Q: What does DFT-r2SCAN give for MgZnO2 (magnesium zinc oxide) (space group P-6m2) (+3% equibiaxial strain in (10-10))?
A: The energy relative to the unstrained cell is 10.04 meV/atom and the mean in-plane stress, positive in tension is 4.848 GPa.

Task: estimate the DFT-PBEsol result for Pb3SnSe4 (lead tin selenide) (space group C2/m) (remark: without LO-TO splitting).
Answer: highest zone-center phonon frequency 143 cm⁻¹

Task: estimate the HLE17 result for CdY2O4 (space group Cmcm) (remark: doubtful).
Answer: hole mass (harmonic mean over directions) 1.199 m_e

Q: What does PET-OMat-S (machine-learned potential) give for intermetallic ReFeCo (space group P3m1) (remark: without LO-TO splitting)?
A: The highest zone-center phonon frequency is 265 cm⁻¹.

Q: What does DFT-PBEsol give for Nb2Se5 (niobium selenide) (space group Fdd2) (remark: without LO-TO splitting)?
A: The highest zone-center phonon frequency is 318 cm⁻¹.

Q: What does DFT-r2SCAN give for intermetallic Ta5Ru3 (space group Cmmm)?
A: The formation energy is -0.35 eV per atom.

Task: estimate the HISS result for intermetallic YTi2Al6 (space group P6/mmm).
Answer: calculated band gap 0.00 eV

Q: What does DFT (LDA) give for Sr4AsP (space group Cmcm)?
A: The volume is 29.5 Å³ per atom.

Q: What does HSE06@PBE give for GaAl2N3 (gallium aluminum nitride) (space group I-4m2) (-3% (001) biaxial strain, out-of-plane dimension fixed)?
A: The calculated smallest direct gap is 5.073 eV.
In experiments on GaAl2N3 (alloy, P63mc), the band gap is 4.87 eV (film, optical transmittance and reflectance).

Task: estimate the DFT-r2SCAN result for GeSi7C2 (space group R3m) (-3% (0001) biaxial strain, out-of-plane dimension fixed).
Answer: density of states within about 0.2 eV of the Fermi level 0.108 states/eV per atom, energy relative to the unstrained cell 22.70 meV/atom and mean in-plane stress, positive in tension -7.468 GPa

Q: What does DFT-r2SCAN give for Al2PSb (space group Pmc21) (+1% biaxial strain in the (001) plane) (remark: without LO-TO splitting)?
A: The highest zone-center phonon frequency is 415 cm⁻¹.

Q: What does MACE-MPA-0 (machine-learned potential) give for NbCoSi (niobium cobalt silicide) (space group P4/nmm)?
A: The lowest optical phonon at the zone centre (negative if imaginary) is 117.5 cm⁻¹.